Calculated properties

formula	space group	case	experiment	functional	remark	result
ordered LiMg$_{0.5}$Zn$_{0.5}$H$_{3}$	R3	at 3 gigapascals	-	r2SCAN	without LO-TO splitting	maximum zone-center phonon frequency (no LO-TO splitting) 1531 1/cm
NbRuRhGa	F-43m	-	-	TPSS	-	density of states within about 0.2 eV of the Fermi energy 1.075 states/eV per atom; average Fermi velocity 2.328 10⁵ m/s
Y3Rh2Ag	P4/mmm	-	-	r²SCAN+rVV10	-	density of states within about 0.2 eV of the Fermi energy 0.578 states/eV per atom
Y$_{3}$Sc$_{2}$Al$_{2}$N$_{7}$	R-3m	-	-	r2SCAN	-	average volume per atom 11.9 Å^3/atom
Ca$_{4}$AsSbO	I4mm	-	-	vdW-DF	-	average volume per atom 25.4 Å^3/atom
ZrRuSi$_{2}$	R-3m	-	-	MS2	-	theoretical band gap 0.00 eV
MgZrAuAg	F-43m	-	-	LDA (VWN)	-	density of states within about 0.2 eV of the Fermi energy 0.473 states/eV per atom; average Fermi velocity 4.884 10⁵ m/s
Rb$_{2}$AlF$_{6}$	P-3m1	-	-	WC	-	density of states within about 0.2 eV of the Fermi energy 1.605 states/eV per atom; isotropic shear modulus μ (Hill approximation) 11.25 GPa; VRH-averaged elastic modulus E 29.66 GPa; C$_{11}$ 53.79 GPa; C$_{12}$ 23.82 GPa; C$_{13}$ 17.73 GPa
Gd3GaO	Pm-3m	-3.6% uniaxial strain along [001]	-	PBEsol	not the ground state	average volume per atom 20.3 Å^3/atom
Fr$_{2}$NbSeBr$_{5}$	I4mm	-	-	PBEsol	-	lowest optical phonon frequency at Γ (imaginary shown as negative) 34.70 1/cm; average ε$_{∞}$ 4.264; directionally averaged long-wavelength refractive index 2.065
TiVC	P2$_{1}$/m	-	-	r²SCAN+SOC	-	enthalpy of formation -0.64 eV per atom
TiNbRu$_{3}$Al	Amm2	-	-	r2SCAN	-	average volume per atom 14.5 Å^3/atom
wurtzite-derived Mg$_{2}$PN$_{3}$	-	-	band gap = 5.0 eV (powder, diffuse reflectance)	M06-2X	-	theoretical band gap 7.89 eV
Mn$_{2}$CoAl	F-43m	+4.5% [110]/[001] shear strain	-	r²SCAN+rVV10	-	ΔE vs. the undeformed cell 9.911 meV atom⁻¹; shear stress 5.484 GPa
D03 Fe$_{3}$Ge	-	+2.4% strain applied along the [111] axis	unstrained Fe3Ge (Pm-3m): ordered moment = 2.2 μB (for Fe, magnetization and Mossbauer spectroscopy)	PBEsol+SOC	-	density of states within about 0.2 eV of the Fermi energy 0.891 states/eV per atom; largest single-site spin moment (m$_{max}$) 2.537 μ_B; maximum on-site orbital magnetic moment (absolute value) 0.051 μ_B
ordered GeS$_{0.2}$Te$_{0.8}$	R3m	-	-	HSE06	doubtful: two programs disagree under PBEsol	average volume per atom 36.7 Å^3/atom
B2 CoAl	Pm-3m	+2.4% shear strain between [110] and [001]	-	MEAM (force field)	-	ΔE vs. the undeformed cell 2.930 meV atom⁻¹; shear stress 3.353 GPa
YZrCu$_{2}$Al$_{2}$	P-6m2	-	-	SOGGA11	-	enthalpy of formation -0.46 eV per atom
SrMnCoP$_{2}$	I-4m2	-	-	PBEsol	-	lowest optical phonon frequency at Γ (imaginary shown as negative) 124.5 1/cm
Mg$_{2}$ZnS$_{3}$	P-3m1	in the Mg$_{2}$ZnSe$_{3}$ lattice	-	WC	-	theoretical smallest valence-to-conduction band gap at the same k-point 1.780 eV
Sr2Li3Al4Si	P-4m2	on the lattice of Sr2Zn3Al4Si	-	HSE06	-	density of states within about 0.2 eV of the Fermi energy 0.339 states/eV per atom
AgZn2AlSO3	Cm, #8	-	-	LDA	-	harmonic average of the effective mass of holes over crystal directions 2.335 m_e; mixing energy relative to AgZn$_{2}$AlS$_{4}$ and AgZn$_{2}$AlO$_{4}$ in the I-42m structure 31.44 meV atom⁻¹
ordered Ga$_{0.5}$Al$_{0.5}$As$_{0.75}$Sb$_{0.25}$	C2	(001) plane strained biaxially by -2%	-	HISS	without LO-TO splitting	maximum zone-center phonon frequency (no LO-TO splitting) 380 1/cm
Ag3BiSe4	P-43m	-	-	AM05	-	enthalpy of formation 0.00 eV per atom